DFT results

r2SCAN meta-GGA predicts that tetragonal Cr1 Mn1 Pt6 (space group P4/mmm) (under biaxial strain of +2% in the (110) plane, other dimensions fixed) has an average nearest-neighbour interatomic distance of 2.764 Å, a minimum first-shell distance around Pt of 2.764 Å and a largest Pt–ligand distance in the first coordination shell of 2.819 Å.
As measured, InNbO4 (P2/c) has a = 4.843, b = 5.771, c = 5.149 Å (powder X-ray diffraction at ambient conditions, on the paper's own axes). HSE06 hybrid DFT predicts that InNbO4 (space group P2/c) (+1% biaxial strain in the (001) plane) has a cell parameter a of 4.896 Å, a b-axis length of 5.848 Å, a c lattice constant of 5.097 Å, a density of 6.186 g cm⁻³, an average nearest-neighbour interatomic distance of 1.948 Å and a minimum first-shell distance around O of 1.877 Å.
PBEsol+DMFT gives hexagonal ordered Ta0.5Nb0.5C (space group P-6m2) (P = 20 GPa) a maximum long-time d-shell magnetic moment in the paramagnetic phase of 0.000 μ_B, a maximum short-time (τ = 0) d-shell moment of 1.651 μ_B and a QP mass enhancement of 1.027.
HSE06 hybrid DFT predicts that tetragonal ordered BaMg0.75Zn0.25 (space group P4/mmm) (biaxial ε_∥ = +1.2%, (001) plane) has a density of states within about 0.2 eV of the Fermi energy of 0.787 states/eV per atom, a strain energy per atom of 0.987 meV atom⁻¹ and an average in-plane stress (tensile positive) of 0.373 GPa.
r²SCAN+D3(BJ) gives AlGa3TeSeS2 (space group P1) (P1 order with 50% unlike pairs) an average volume per atom of 24.5 A^3/atom.
WC gives cubic Au1 Cu1 In1 Zr1 (space group F-43m) a theoretical band gap of 0.00 eV.
DFT (PBEsol) predicts that hexagonal O3 Ru1 Sr1 (space group P63mc) has a lowest zone-center optical phonon frequency (negative if imaginary) of -109.8 cm-1.
MACE-MPA-0 (machine-learned potential) predicts that tetragonal ordered MgTiIrIn0.5Al0.5 (space group P-4m2) (biaxial ε_∥ = -1%, (001) plane) has a strain energy per atom of 0.931 meV atom⁻¹ and an average in-plane stress (tensile positive) of -0.931 GPa.